Simulation summary

NiAl3 (Pnma), Zn substituting for Ni, 1 in 8 by PBEsol (remark: doubtful) → density of states N(E) averaged over approximately EF ± 0.4 eV 0.284 states/eV per atom
V3Si4Ge2 (C2) by PET-MAD-S 1.6 (machine-learned potential) → GH 136.6 GPa, Young's modulus E in the Hill approximation 320.5 GPa, largest normal-mode wavenumber at the simulation cell's Brillouin-zone center 422.1 cm^-1, formation energy referenced to the P6222 phases of VSi2 and VGe2 28.22 meV per atom, Poisson's ratio from the Hill-averaged bulk and shear moduli 0.173, polycrystalline longitudinal sound velocity 7.708 km s⁻¹
PdLa3, slab model of the (100) surface, about 7 Å thick, with yttrium in place of the outermost lanthanum by LDA → density of states N(E) averaged over approximately EF ± 0.2 eV 1.195 states/eV per atom
Ba7F12Cl2 (P-6), Te substituting for Cl (18-fold site), 1 in 4 by TM → total spin magnetic moment of the cell 1 Bohr magnetons, highest spin moment of any atom 0.443 Bohr magnetons
Ga4AlP2As3 (Cm) by WC (remark: doubtful: it includes the strain energy of another functional's geometry) → formation enthalpy -0.37 eV atom⁻¹
Pt5Mg2As2 (P4/mmm) by PBEsol → cell volume per atom 16.5 Å^3/atom
(001)-oriented HfPo surface (Fm-3m), film thickness 5.9 Å by PBEsol (remark: doubtful) → density of states N(E) averaged over approximately EF ± 0.2 eV 1.119 states/eV per atom
La4Mg3 (Cmmm) by mBEEF → density of states N(E) averaged over approximately EF ± 0.4 eV 1.377 states/eV per atom
(010)-oriented SnCu2S3 surface (Fdd2), film thickness 17.1 Å by PBEsol+D3(BJ) → valence band maximum below the vacuum level 4.92 eV [lab value: SnCu2S3 (Cc): ionisation energy 5.18 eV (powder, photoemission yield spectroscopy)]
CuBaTeO6 (P312) by r2SCAN → formation enthalpy -1.44 eV atom⁻¹
roterbärite (BiPdCuSe3), (001)-oriented surface, film thickness 13.3 Å by HSE06 → theoretical energy band gap 1.38 eV
ZnCdSiO4 (Cm), neutral zinc vacancy (6-fold site), supercell size: 28 atoms by PBEsol → mean radial shift ⟨Δr⟩ of the defect's first neighbours (negative if inward) 0.047 angstrom, largest host-atom relaxation distance 0.269 angstrom
(110)-oriented B2 AlY surface, film thickness 12.6 Å by r2SCAN+rVV10 → E_surf 1.31 J/m2
Al3AgLa12 (P4/mmm), substitutional germanium on the aluminum site (site 2 of 2), substitution level 1/6 by HSE06 → density of states N(E) averaged over approximately EF ± 0.4 eV 1.005 states/eV per atom
SnZn4Au3Sr2 (P-4m2) by PBEsol → bulk elastic modulus 69 GPa
VPd11 (Cmmm) by PBEsol → density of states N(E) averaged over approximately EF ± 0.4 eV 1.168 states/eV per atom, GH 71.83 GPa, Young's modulus E in the Hill approximation 193.4 GPa, Poisson's ratio from the Hill-averaged bulk and shear moduli 0.346, polycrystalline longitudinal sound velocity 5.095 km s⁻¹, transverse wave speed cT in a polycrystalline solid 2.469 km s⁻¹
Tl3OAt (P63/mmc) by r2SCAN → formation enthalpy -0.74 eV atom⁻¹
Ni5Nb (P-1) by r2SCAN → density of states N(E) averaged over approximately EF ± 0.4 eV 0.918 states/eV per atom
(110)-oriented GaRh2V surface (P4/mmm), film thickness 5.9 Å by r2SCAN → WF 4.63 eV
AlGa3In3Sb7 (Cm), substitutional tin on the indium site (site 2 of 3), substitution level 1/9 by HSE06 (remark: doubtful) → ΔE_sub 1.19 eV
Al4GaFe5 (P4/mmm) by HSE06 (remark: doubtful) → net magnetization 0.75 μB per atom
Ga3AlZnPd3Sr2 (Cm) by r2SCAN → density of states N(E) averaged over approximately EF ± 0.4 eV 0.490 states/eV per atom, formation energy referenced to the P-4m2 phases of Sr2Pd3ZnGa4 and Sr2Pd3ZnAl4 -0.420 meV per atom
Y3Pd2Sn3 (P-62m), (10-10) surface, 19.6 Å film by r2SCAN → E_surf 1.33 J/m2
(101)-oriented AgBa2 surface (I4/mmm), film thickness 11.7 Å by HSE06 → WF 2.34 eV
Ba2Ag4InSn3 (C222), Cd substituting for Sn (5-fold site), 1 in 9 by LDA → density of states N(E) averaged over approximately EF ± 0.4 eV 0.493 states/eV per atom
Ga2SrSe2Te2 (Cccm), substitutional antimony on the selenium site, substitution level 1/8 by MACE-MPA-0 (machine-learned potential) → ΔE_sub 1.89 eV
PdHf2Si2 (Immm) by MS0 (remark: doubtful: it includes the strain energy of another functional's geometry) → formation enthalpy -0.79 eV atom⁻¹
Zr2NiAu3Al2 (P3m1), neutral C interstitial, 32-atom cell, from the pure elements by r2SCAN-L (remark: doubtful: it includes the strain energy of another functional's geometry) → formation enthalpy 0.53 eV
(010)-oriented VZnO3 surface (Cmcm), film thickness 5.1 Å by PBEsol → net magnetization 0.20 μB per atom
AlCu2PtSc4 (R-3m) by optB86b-vdW → density of states N(E) averaged over approximately EF ± 0.4 eV 0.692 states/eV per atom
(100)-oriented AgHfGe2 surface (P4/nmm), film thickness 9.6 Å by r2SCAN → E_surf 1.60 J/m2
BeMnSe2 (P-4m2) by SevenNet-l3i5 (machine-learned potential) → bulk elastic modulus 70 GPa